DFT results

With DFT-LDA, we obtain for hexagonal MoP (pressure: 16 GPa) a mean atomic volume of 13 Å^3/atom. As measured, MoP (P-6m2) at ambient pressure has a volume of 14.35 Å³/atom (diffraction).

Calculations on zinc-blende AlP in F-43m (-0.8% biaxial strain in the (110) plane) with WC yield a theoretical E_g of 1.4 eV. In the lab, unstrained AlP (F-43m) shows a band gap of 2.45 eV (300 K, indirect absorption edge).

With DFT (PBEsol), we obtain for tetragonal ordered AlP0.75As0.25 in P-4m2 (using the Ga4P3As cell parameters) a theoretical min. direct gap of 1.323 eV.

Calculations on tetragonal ordered Sc0.5Al0.5N in P4/mmm (+2.4% [110] uniaxial strain) with mBJ yield a theoretical min. direct gap of 1.671 eV.

With DFT-LDA, we obtain for CaO (pressure: 4 GPa) a mean atomic volume of 13 Å^3/atom. As measured, CaO (Fm-3m) at ambient pressure has a volume of 13.91 Å³/atom (diffraction).

Calculations on tetragonal Ga2AlAs2Sb in I-4m2 with WC yield a theoretical min. direct gap of 0.221 eV.

Calculations on SiGe in P-6m2 (+2.4% biaxial strain in the (0001) plane) with GW (G0W0@PBE) yield a theoretical E_g of 0.6 eV. In experiments on Si0.5Ge0.5 (alloy, amorphous), the optical gap is 1.45 eV (film, hydrogenated a-Si,Ge:H, about 50 at.% Ge, glow discharge, Tauc plot).

With r2SCAN meta-GGA, we obtain for α-Ga (pressure: 10 GPa) (remark: without LO-TO splitting) a highest Γ-point phonon frequency of 288 cm^-1. Experimentally, Ga (Cmce) at ambient pressure has a highest zone-centre phonon of 246 cm⁻¹ (Raman scattering).

With DFT (PBEsol), we obtain for Zn4Te3Se in P-43m an electron effective mass m* of 0.09 mₑ.

Calculations on CaC2-I (+1.5% [110] uniaxial strain) with GLLB-SC yield a theoretical min. direct gap of 4.132 eV.

With DFT (PBE), we obtain for cubic KTaO3 in Pm-3m an electron effective mass m* of 0.40 mₑ. In experiments on KTaO3 (Pm-3m), the electron mass is 0.69 m_e (perovskite).

Calculations on rhombohedral TiMoC in R3m (using the TiTaC cell parameters) with r2SCAN meta-GGA yield a mean nearest-neighbor separation of 2.129 Å and an average Mo-site bond length (3 nearest neighbors) of 2.124 Å.

With DFT (PBE), we obtain for Y2BiAs in P4/mmm a mean atomic volume of 28 Å^3/atom.

With DFT-LDA, we obtain for Ba2BiTaO6 in R-3 a mean atomic volume of 15 Å^3/atom.

With DFT-LDA, we obtain for trigonal NaGe2 in P-3m1 a minimum optical phonon frequency ω_min at the Γ point (imaginary modes negative) of 119.2 cm^-1.

Calculations on cubic K2SiF6 in Fm-3m with HSE06@PBE yield a theoretical E_g of 9.8 eV. As measured, K2SiF6 (Fm-3m) has an optical gap of 9.6 eV (powder, 7.3 K, exciton peak in synchrotron VUV luminescence excitation spectrum).

With GW (G0W0@PBE), we obtain for rocksalt PbS (+1.5% equibiaxial strain in (001)) a theoretical min. direct gap of 0.811 eV. In the lab, unstrained PbS (rocksalt, Fm-3m) shows a smallest direct gap of 0.41 eV (300 K).

Calculations on HfVN2 in R3m with PET-OMat-S (machine-learned potential) yield a minimum optical phonon frequency ω_min at the Γ point (imaginary modes negative) of 121.0 cm^-1.

With DFT (PBEsol), we obtain for rock-salt LaSe in Fm-3m a compression modulus of 78 GPa. As measured, LaSe (Fm-3m) has a bulk modulus of 74 GPa (powder, synchrotron X-ray diffraction in a diamond anvil cell).

Calculations on B2 ZrRu with DFT (PBEsol) yield a mean atomic volume of 17 Å^3/atom. When it is measured, the volume is 17.21 Å³/atom (diffraction).

Calculations on In3NP2 in P3m1 with DFT (PBEsol) yield a formation enthalpy of 0.0 eV per atom.

With DFT (PBEsol), we obtain for tetragonal WRuCuAl5 in P4/mmm a stiffness matrix element C44 of 110.0 GPa, a Hill-averaged Poisson ratio of 0.245, a longitudinal sound speed in the polycrystalline material of 6.450 km s⁻¹, a polycrystalline shear wave velocity of 3.749 km s⁻¹ and a Debye temperature from elastic constants of 513.6 K.

Calculations on CuAu-ordered Ga2PAs in P-4m2 with DFT (PBEsol) yield a stiffness matrix element C13 of 54.14 GPa, a stiffness matrix element C33 of 121.8 GPa, a stiffness matrix element C44 of 60.45 GPa, a Hill-averaged Poisson ratio of 0.241, a Vickers hardness H_V from an empirical formula of 7.243 GPa and a longitudinal sound speed in the polycrystalline material of 5.430 km s⁻¹.

With DFT (PBEsol), we obtain for cubic Mg2Si in Fm-3m (+1% biaxial (110) strain at constant perpendicular cell length) an energy relative to the unstrained structure of 1.838 meV per atom and an average in-plane stress (σ_xx + σ_yy)/2 (tensile > 0) of 1.377 GPa.